Computed values

Ba3CrN3 (space group P63/m), (0001) surface, 13.5 Å film | r2SCAN | ⟨dNN⟩: 2.159 angstrom | distance between the top and bottom atomic planes of the slab: 10.90 angstrom | shortest interatomic distance d_min: 1.710 angstrom
Pd4AuIn(100) surface (space group C2/m, monoclinic), 12.6 Å film | PET-MAD-S 1.6 (machine-learned potential) | specific surface energy: 1.60 J/m2
NaLa2NbO6 (space group R3, rhombohedral), barium replacing lanthanum (site 2 of 2), 1 in 6 | PBEsol | a-axis length: 5.826 angstrom | lattice constant c: 14.51 angstrom | average nearest-neighbor distance at the 6-coordinate dopant site: 2.694 angstrom | per-atom volume change ΔV/V0: 1.356 %
Ca4In2O (space group I4_1/amd, tetragonal), strontium replacing calcium (13-fold site), 1 in 16 | r2SCAN | a-axis length: 4.935 angstrom | lattice constant c: 27.82 angstrom | d_avg (doped site to nearest atom): 2.492 angstrom | per-atom volume change ΔV/V0: 1.366 %
Mg3Sc4Ru (space group P4/mmm) | HSE06 (remark: doubtful: it includes the strain energy of another functional's geometry) | ΔEf: -0.29 eV per atom
CoPt4(110) surface (space group I4/m, tetragonal), 8.6 Å film | HSE06 | net spin moment: 0.82 μB per atom
As5Te7I (space group P1, triclinic), neutral iodine antisite on the tellurium site (site 3 of 7), 26-atom cell | LDA (remark: doubtful) | total spin magnetic moment of the cell: 0.000 μ_B | largest local spin magnetic moment μ_spin: 0.000 μ_B
CaMg6Y2 (space group P6/mmm), (10-10) surface, 15.6 Å film | r2SCAN | specific surface energy: 0.95 J/m2
Mn2Fe5(100) surface (space group P-1, triclinic), 8.7 Å film | r2SCAN | specific surface energy: 2.36 J/m2
MgAc2O4(100) surface (space group I4/mmm, tetragonal), 3.9 Å film | HSE06 | theoretical minimum vertical band gap: 3.700 eV
Cs2KCdF6 (space group C2/m, monoclinic), neutral fluorine vacancy (4-fold site), 30-atom cell | GAM | near-Fermi-level density of states (DOS, window half-width ≈ 0.4 eV): 0.750 states/eV per atom
LaCoGa6 (space group P4/mmm, tetragonal), indium replacing gallium (next to 2 Co and 3 Ga), 1 in 24 | r2SCAN+SOC | near-Fermi-level density of states (DOS, window half-width ≈ 0.4 eV): 0.396 states/eV per atom
Sc3CoAl3Sn2 (space group P-62m), (10-10) surface, 18.0 Å film | PBEsol | near-Fermi-level density of states (DOS, window half-width ≈ 0.2 eV): 0.428 states/eV per atom
Hf2Ti6C5 (space group Cm, monoclinic), neutral titanium vacancy (site 3 of 4), 26-atom cell, from the pure elements | r2SCAN | defect formation energy: 6.03 eV
Zr3WN6 (space group Cmc2_1, orthorhombic), neutral argon in an interstitial position, 40-atom cell | HSE06 | theoretical largest energy gap near the Fermi level: 2.132 eV | theoretical energy of the lowest unoccupied state relative to the highest occupied state: 2.132 eV
vanadium(IV) oxide(010) surface (space group Cmcm, orthorhombic), 10.4 Å film | r2SCAN | E_vac − E_VBM: 3.77 eV
Sn8Ge3Si5 (space group Pm, monoclinic), arsenic replacing tin (site 2 of 8), 1 in 16 | r2SCAN | a-axis length: 8.589 angstrom | b lattice parameter: 4.252 angstrom | lattice constant c: 12.70 angstrom | average nearest-neighbor distance at the 4-coordinate dopant site: 2.645 angstrom | per-atom volume change ΔV/V0: -0.886 %
orthorhombic tungsten monophosphide | PET-OMat-S (machine-learned potential) | atomic volume: 14.7 Å³/atom; vs experimental value: volume = 14.39 Å³/atom (diffraction)
Ir5InGa4 (space group P4/mmm, tetragonal) | PBEsol | theoretical electronic band gap: 0.00 eV
Mo2S2SeTe (space group C2/m, monoclinic) | TASK | hole conductivity effective mass (directional harmonic mean): 1.101 m_0
tantalum dioxide fluoride (space group Imma, orthorhombic), titanium replacing tantalum, 1 in 8 | PBEsol (remark: doubtful) | total spin magnetic moment of the cell: 0.333 μ_B | largest local spin magnetic moment μ_spin: 0.053 μ_B
CdI2-type vanadium dibromide (space group P-3m1, trigonal) | rVV10 (remark: not the ground state) | atomic volume: 25.8 Å³/atom
CoPt3Ni2(010) surface (space group Cmmm, orthorhombic), 17.0 Å film | WC (remark: doubtful: it includes the strain energy of another functional's geometry) | specific surface energy: 2.68 J/m2
Ca4YSe5 (space group I4/m, tetragonal) | PBEsol | ΔEf: -2.00 eV per atom